Calculated properties

Compound	Symmetry	Case	measured	Theory	Remark	Result
manganese aluminum boride MAB phase	Cmmm	+3% biaxial strain in the (001) plane	unstrained Mn2AlB2 (Cmmm): volume = 9.35 Å³/atom (diffraction)	BEEF-vdW	-	atomic volume 9.5 A^3/atom
AgInGeTe2S2	C2	-	-	MS-B86bl	doubtful	harmonic mean of the directional hole effective masses 0.374 mₑ
tin monoxide (SnO)	Pmn2_1	-	SnO (P4/nmm): volume = 18.13 Å³/atom (296 K, diffraction)	LDA	-	atomic volume 17.3 A^3/atom
K3ClI2	P-3m1	-	-	PBEsol	-	formation energy from the elements -1.74 eV per atom
Nb4AuZnC2	P-6m2	-	-	PBEsol	-	density of electronic states g(E) within roughly 0.2 eV on either side of the Fermi level 0.507 states/eV per atom; GH 92.46 GPa; isotropic Young's modulus in the Voigt–Reuss–Hill (VRH) scheme 238.9 GPa; elastic constant C11 331.5 GPa; elastic constant C12 123.4 GPa; elastic constant C13 132.1 GPa
LuSc2InN	P4/mmm	-	-	HSE06	-	density of electronic states g(E) within roughly 0.2 eV on either side of the Fermi level 0.386 states/eV per atom
RuBiSe	P21/c	-	-	PBEsol	-	atomic volume 20.7 A^3/atom
Sn6SiC	P3m1	-0.75% biaxial strain in the (0001) plane	-	BEEF-vdW	-	atomic volume 29.6 A^3/atom
K3Sc2AlSb3H3	R3	-	-	MS1	-	calculated minimum direct band gap 1.832 eV
NiCu3Al2	P-3m1	-	-	PET-OMat-S (machine-learned potential)	-	lowest Γ-point phonon frequency excluding acoustic modes (imaginary reported as negative) 68.92 cm-1
CdI2-type titanium ditelluride	-	-	-	vdW-DF2	-	density of electronic states g(E) within roughly 0.2 eV on either side of the Fermi level 0.570 states/eV per atom; ⟨vF⟩ 2.690 10⁵ m/s
Ba2In3Ge	R-3m	-	-	HSE06	-	calculated energy gap 0.00 eV
B3GaN4	P3m1	-	-	PBEsol	-	formation energy from the elements -0.81 eV per atom
ordered HgSe0.5Te0.5	R3m	-	-	HISS	-	atomic volume 31.7 A^3/atom
ordered Sc0.5Al0.5N	P3m1	at 5 GPa	-	GW (G₀W₀@HSE06)	-	calculated minimum direct band gap 5.055 eV
ordered In0.5Ga0.5Sb0.5As0.5	Pmc2_1	-	-	r²SCAN	-	calculated density 5.527 g/cm³; average distance from each atom to its closest neighbor 2.586 Å; unit-cell parameter a 4.286 Å; unit-cell parameter b 7.489 Å; unit cell dimension c 7.137 Å; ⟨d⟩ from the Sb site to its 4 NNs 2.720 Å